Calculated properties

Crystal & Symmetry & Case & Method & Remark & Result & experiment \\
\hline
In4AsSb3 & P3m1 & neutral In vacancy (site 1 of 4), 32-atom cell & GGA-PBEsol & - & density of states N(E) averaged over approximately EF ± 0.4 eV 0.334 states/eV per atom & - \\
TiTa5C3 & R3 & - & WC & - & density of states N(E) averaged over approximately EF ± 0.4 eV 0.507 states/eV per atom & - \\
ScPdAg & Cmcm & - & GGA-PBEsol & - & density of states N(E) averaged over approximately EF ± 0.2 eV 0.485 states/eV per atom; arithmetic mean of the Voigt and Reuss shear moduli 38.96 GPa; isotropic Young's modulus in the Voigt–Reuss–Hill (VRH) scheme 105.5 GPa; polycrystalline Poisson's ratio ν (Hill average) 0.353; longitudinal sound speed in the polycrystalline material 4.513 km s⁻¹; S-wave velocity of the polycrystalline material 2.149 km s⁻¹ & - \\
GeTe & - & (100) film, about 12 Å thick, with Cd for the outermost Ge & GGA-PBEsol & - & WF 4.7 eV & - \\
HfTi3Mo4N4 & I4mm & - & r2SCAN meta-GGA & - & V/N 12 Å^3/atom & - \\
UIr2Si2 & P4/nmm & (100) surface, 8.1 Å film & rVV10 & not the ground state & WF 4.6 eV & - \\
Ir2Ga & P2/m & neutral Ga vacancy, 24-atom cell, Ga-rich & r2SCAN+SOC & doubtful: it includes the strain energy of another functional's geometry & ΔEf 2.3 eV & - \\
LaRh2Si2 & Fmmm & - & MS-B86bl & - & density of states N(E) averaged over approximately EF ± 0.4 eV 0.467 states/eV per atom & - \\
Fe11Si5 & Pm-3m & Os-on-Fe substitution (Os_Fe) (next to 3 Fe and 5 Si), 1 in 22 & PET-OMat-S (machine-learned potential) & - & energy of substitution 0.6 eV & - \\
(10-11) PdCu2Sn4 surface & R-3m & 11.0 Å film & MACE-MPA-0 (machine-learned potential) & - & γ_surf 0.6 J m⁻² & - \\
(11-20) Mg2Cd3S3Se2 surface & R3m & 6.2 Å film & HSE06 hybrid DFT & - & calculated minimum direct band gap 2.874 eV & - \\
Pt3Al & Pm-3m & Pb substituting for Al, 1 in 8 & r2SCAN meta-GGA & - & energy of substitution 2.6 eV & - \\
silver niobate (AgNbO3) & P2_1/c & - & r2SCAN meta-GGA & - & V/N 12 Å^3/atom & AgNbO3 (Pbcm): volume 12.15 Å³/atom (292 K, diffraction) \\
Mg3ZnO4 & C2/m & - & GGA-PBEsol & - & calculated largest eigenvalue gap in the neighborhood of the Fermi level 2.380 eV; calculated HOMO-LUMO gap 2.380 eV & - \\
ScZr5N6 & C2/m & - & GGA-PBEsol & - & density of states N(E) averaged over approximately EF ± 0.4 eV 0.303 states/eV per atom & - \\
Ga5As4Sb & I-4 & (100) surface, 9.1 Å film & sX-LDA & - & calculated Eg 1.1 eV & - \\